First-principles data

BiVO4 (space group Pnna)
functional: PBEsol+U
calculated width of the largest electronic gap close to EF: 2.349 eV
calculated ε(lowest unoccupied) − ε(highest occupied): 2.349 eV

L21 Ni₂CuSb (110), d_slab = 4.2 Å
functional: PBEsol
E_vac − EF: 4.61 eV

LiCl (space group F-43m)
functional: LDA
mean atomic volume: 19.1 Å^3/atom
expt.: LiCl (Fm-3m): volume 17.00 Å³/atom (diffraction)

orthorhombic ZrNb₂C₃ (010) (space group No. 71), d_slab = 6.8 Å
functional: r2SCAN
specific surface energy: 1.53 J m-2

rhombohedral MnFe₂Ni₂ (0001) (space group No. 166), d_slab = 12.0 Å
functional: r2SCAN
avg. NN distance rNN: 2.379 Å
distance between the top and bottom atomic planes of the slab: 10.80 Å
minimum nearest-neighbour distance: 2.254 Å

C14 CeOs₂ (101̄0), d_slab = 4.6 Å
functional: r2SCAN
specific surface energy: 2.10 J m-2

orthorhombic YAgZrS₄ (space group No. 74), Hᵢ (q = 0), 28-atom supercell, elemental reference states
functional: PBEsol
formation energy: 0.78 eV

trigonal KGeVCl₆ (space group No. 149)
functional: TASK
remark: doubtful: the gap is so narrow that the bands may be inverted
mh* (harmonic average over directions): 3.301 m_e

hexagonal Sc₃Rh₂In₃ (101̄0) (space group No. 189), d_slab = 6.4 Å
functional: HISS
remark: doubtful: it includes the strain energy of another functional's geometry
specific surface energy: 1.59 J m-2

rhombohedral perovskite lanthanum gallate, P_O, dopant: P, 4.17%
functional: LDA
total spin moment ms of the cell: 1 Bohr magnetons
highest spin magnetic moment among all atomic sites: 0.224 Bohr magnetons

rhombohedral Ba₆Sr₈Ni (space group No. 148)
functional: PBEsol
mean atomic volume: 51.6 Å^3/atom

monoclinic Ge₇S₂Se₂Te₃ (space group No. 8), Ge_Te (q = 0) (site 2 of 3), 56-atom supercell, elemental reference states
functional: PET-MAD-S 1.6 (machine-learned potential)
formation energy: 1.28 eV

CoPd2 (space group I4/mmm), (001) surface, 16.6 Å film
functional: r2SCAN
calculated band gap Eg: 0.00 eV

hexagonal WMo₂CrN₄ (space group No. 187), Vac_W (q = 0), 32-atom supercell, elemental reference states
functional: PET-OMat-S (machine-learned potential)
formation energy: 1.06 eV

tetragonal GdPdSb₂ (101) (space group No. 129), d_slab = 8.0 Å
functional: r2SCAN
magnetic moment per atom: 1.81 μB per atom

orthorhombic Ti₅NbCo₆ (space group No. 71)
functional: TASK
density of states within about 0.4 eV of the Fermi energy: 0.782 states/eV per atom